Crystal  Symmetry  Method  Remark  Result  experiment
RuNiSi  P3m1  MACE-MPA-0 (machine-learned potential)  -  elastic stiffness c44 52.89 GPa; Poisson's ratio ν_H in the Hill approximation 0.422  -
tetragonal MgF2  -  PBE0  -  elastic stiffness c44 55.25 GPa; Poisson's ratio ν_H in the Hill approximation 0.272; aggregate compressional wave velocity V_P 7.407 km s⁻¹; polycrystalline shear wave velocity 4.147 km s⁻¹; Θ_D (elastic) 618.6 K  C44 = 55.2 GPa (single crystal, 298 K, ultrasonic pulse), Poisson's ratio = 0.28 (298 K), longitudinal speed of sound = 7.41 km/s (rutile, polycrystal, 298 K, ultrasonic pulse), transverse speed of sound = 4.164 km/s (rutile, polycrystal, 298 K, ultrasonic pulse), Debye temperature = 626 K (single crystal, 173 K, from elastic constants)
Hf5CN4  I4/mmm  PET-OMAD-S (machine-learned potential)  -  elastic stiffness c44 129.0 GPa; Poisson's ratio ν_H in the Hill approximation 0.239; aggregate compressional wave velocity V_P 5.884 km s⁻¹; polycrystalline shear wave velocity 3.445 km s⁻¹; Θ_D (elastic) 503.3 K  -
VMoIr6  P-6m2  MACE-MPA-0 (machine-learned potential)  -  elastic stiffness c44 173.1 GPa; Poisson's ratio ν_H in the Hill approximation 0.268  -
chalcopyrite AgGaSe2  -  PBEsol  -  elastic stiffness c44 23.40 GPa; Poisson's ratio ν_H in the Hill approximation 0.361; aggregate compressional wave velocity V_P 3.855 km s⁻¹; polycrystalline shear wave velocity 1.800 km s⁻¹; Θ_D (elastic) 208.2 K  C44 = 21.2 GPa (inelastic neutron scattering), Debye temperature = 156 K (chalcopyrite)
K2HfH6  P-62m  PET-OMAD-S (machine-learned potential)  -  elastic stiffness c44 21.46 GPa; Poisson's ratio ν_H in the Hill approximation 0.198; aggregate compressional wave velocity V_P 4.223 km s⁻¹; polycrystalline shear wave velocity 2.592 km s⁻¹; Θ_D (elastic) 370.0 K  -
Rb3O4F  I4/mmm  SevenNet-l3i5 (machine-learned potential)  -  elastic stiffness c44 7.98 GPa; Poisson's ratio ν_H in the Hill approximation 0.266; aggregate compressional wave velocity V_P 3.231 km s⁻¹; polycrystalline shear wave velocity 1.824 km s⁻¹; Θ_D (elastic) 216.3 K  -
Rb2MnF5  P4/mmm  PBEsol  not the ground state  elastic stiffness c44 9.13 GPa; maximum spin magnetic moment on a single atom 3.642 μ_B; Poisson's ratio ν_H in the Hill approximation 0.295; aggregate compressional wave velocity V_P 3.216 km s⁻¹; polycrystalline shear wave velocity 1.734 km s⁻¹; Θ_D (elastic) 217.3 K  ordered moment = 3.3 μB (for Mn, neutron powder diffraction)
Zr2SiGeO8  I-4m2  SevenNet-0 (machine-learned potential)  -  elastic stiffness c44 72.36 GPa; Poisson's ratio ν_H in the Hill approximation 0.315; aggregate compressional wave velocity V_P 7.895 km s⁻¹; polycrystalline shear wave velocity 4.101 km s⁻¹; Θ_D (elastic) 600.5 K  -
ZrTiAg  P4/nmm  PET-OMat-S (machine-learned potential)  -  elastic stiffness c44 45.63 GPa; Poisson's ratio ν_H in the Hill approximation 0.351; aggregate compressional wave velocity V_P 4.480 km s⁻¹; polycrystalline shear wave velocity 2.145 km s⁻¹; Θ_D (elastic) 267.5 K  -
Sc2CoAl4Ge2  I4/mmm  PET-OMat-S (machine-learned potential)  -  elastic stiffness c44 50.92 GPa; Poisson's ratio ν_H in the Hill approximation 0.230; aggregate compressional wave velocity V_P 6.295 km s⁻¹; polycrystalline shear wave velocity 3.728 km s⁻¹; Θ_D (elastic) 477.1 K  -
Ti3MoCo2  P4/mmm  MACE-MPA-0 (machine-learned potential)  -  elastic stiffness c44 42.30 GPa; Poisson's ratio ν_H in the Hill approximation 0.368; aggregate compressional wave velocity V_P 5.699 km s⁻¹; polycrystalline shear wave velocity 2.601 km s⁻¹; Θ_D (elastic) 361.4 K  -
Zr5BN4  I4/m  PET-MAD-S 1.6 (machine-learned potential)  -  elastic stiffness c44 126.5 GPa; max. Γ phonon freq. (computed cell) 603.2 cm⁻¹; Poisson's ratio ν_H in the Hill approximation 0.219; aggregate compressional wave velocity V_P 7.855 km s⁻¹; polycrystalline shear wave velocity 4.711 km s⁻¹; Θ_D (elastic) 666.3 K  -
Co3CuAl2  P3m1  PET-OMat-S (machine-learned potential)  -  elastic stiffness c44 60.72 GPa; Poisson's ratio ν_H in the Hill approximation 0.302; aggregate compressional wave velocity V_P 5.799 km s⁻¹; polycrystalline shear wave velocity 3.087 km s⁻¹; Θ_D (elastic) 447.4 K  -
SrMg2Y  P4/mmm  MACE-MPA-0 (machine-learned potential)  -  elastic stiffness c44 24.56 GPa; Poisson's ratio ν_H in the Hill approximation 0.250  -
Pd4Ni5  I4/mmm  PET-OMat-S (machine-learned potential)  -  elastic stiffness c44 94.92 GPa; Poisson's ratio ν_H in the Hill approximation 0.331; aggregate compressional wave velocity V_P 5.124 km s⁻¹; polycrystalline shear wave velocity 2.573 km s⁻¹; Θ_D (elastic) 366.2 K  -
RhCo8  I4/mmm  MACE-MPA-0 (machine-learned potential)  -  elastic stiffness c44 138.6 GPa; Poisson's ratio ν_H in the Hill approximation 0.280; aggregate compressional wave velocity V_P 6.049 km s⁻¹; polycrystalline shear wave velocity 3.346 km s⁻¹; Θ_D (elastic) 493.1 K  -
LaCoIrGe2  I-4m2  PET-OMat-S (machine-learned potential)  -  elastic stiffness c44 77.25 GPa; Poisson's ratio ν_H in the Hill approximation 0.263; aggregate compressional wave velocity V_P 4.534 km s⁻¹; polycrystalline shear wave velocity 2.572 km s⁻¹; Θ_D (elastic) 323.4 K  -
Nb4InC2Se  P-6m2  PET-OMAD-S (machine-learned potential)  -  elastic stiffness c44 100.1 GPa; Poisson's ratio ν_H in the Hill approximation 0.269; aggregate compressional wave velocity V_P 5.796 km s⁻¹; polycrystalline shear wave velocity 3.259 km s⁻¹; Θ_D (elastic) 438.3 K  -
HgInTeI  P3m1  HSE06+D3(BJ)  -  elastic stiffness c44 13.03 GPa; Poisson's ratio ν_H in the Hill approximation 0.277  -
HfZrNb2N4  P3m1  PET-MAD-S 1.6 (machine-learned potential)  -  elastic stiffness c44 160.4 GPa; Poisson's ratio ν_H in the Hill approximation 0.206; aggregate compressional wave velocity V_P 7.094 km s⁻¹; polycrystalline shear wave velocity 4.318 km s⁻¹; Θ_D (elastic) 634.7 K  -
Hf2Au3  P4/nmm  PET-OMat-S (machine-learned potential)  -  elastic stiffness c44 71.90 GPa; Poisson's ratio ν_H in the Hill approximation 0.328  -
Be2SnGeP4  I-4  SevenNet-l3i5+D3(BJ) (machine-learned potential)  -  elastic stiffness c44 51.88 GPa; Poisson's ratio ν_H in the Hill approximation 0.298; aggregate compressional wave velocity V_P 5.858 km s⁻¹; polycrystalline shear wave velocity 3.143 km s⁻¹; Θ_D (elastic) 396.9 K  -
Sr4Se3Te  I4/mmm  r2SCAN  -  elastic stiffness c44 20.91 GPa; Poisson's ratio ν_H in the Hill approximation 0.229; aggregate compressional wave velocity V_P 4.156 km s⁻¹; polycrystalline shear wave velocity 2.463 km s⁻¹; Θ_D (elastic) 253.9 K  -
Co6Pd  P-3m1  MACE-MPA-0 (machine-learned potential)  -  elastic stiffness c44 72.50 GPa; Poisson's ratio ν_H in the Hill approximation 0.301  -
Y2ScGe2  P4/mbm  SevenNet-0 (machine-learned potential)  -  elastic stiffness c44 26.36 GPa; Poisson's ratio ν_H in the Hill approximation 0.351; aggregate compressional wave velocity V_P 4.471 km s⁻¹; polycrystalline shear wave velocity 2.141 km s⁻¹; Θ_D (elastic) 251.0 K  -
MgPt4Ni4  I4/mmm  EAM (force field)  -  elastic stiffness c44 82.14 GPa; max. Γ phonon freq. (computed cell) 414.7 cm⁻¹; Poisson's ratio ν_H in the Hill approximation 0.371; aggregate compressional wave velocity V_P 4.193 km s⁻¹; polycrystalline shear wave velocity 1.899 km s⁻¹; Θ_D (elastic) 267.0 K  -
CoPt2Cu2  R3m  EAM (force field)  -  elastic stiffness c44 44.70 GPa; Poisson's ratio ν_H in the Hill approximation 0.371; aggregate compressional wave velocity V_P 3.999 km s⁻¹; polycrystalline shear wave velocity 1.809 km s⁻¹; Θ_D (elastic) 261.1 K  -
Ti3W3Al2C4  P3m1  PET-OMat-S (machine-learned potential)  -  elastic stiffness c44 132.4 GPa; Poisson's ratio ν_H in the Hill approximation 0.249  -
Tl2ZnF4  I4/mmm  PBEsol  -  elastic stiffness c44 -1.17 GPa  -
Sc4ZrAg  P4/mmm  PET-OMat-S (machine-learned potential)  -  elastic stiffness c44 40.10 GPa; Poisson's ratio ν_H in the Hill approximation 0.318; aggregate compressional wave velocity V_P 4.640 km s⁻¹; polycrystalline shear wave velocity 2.397 km s⁻¹; Θ_D (elastic) 280.8 K  -
SrAgAl6  P4/mmm  PET-OMAD-S (machine-learned potential)  -  elastic stiffness c44 34.89 GPa; Poisson's ratio ν_H in the Hill approximation 0.292; aggregate compressional wave velocity V_P 5.283 km s⁻¹; polycrystalline shear wave velocity 2.862 km s⁻¹; Θ_D (elastic) 347.6 K  -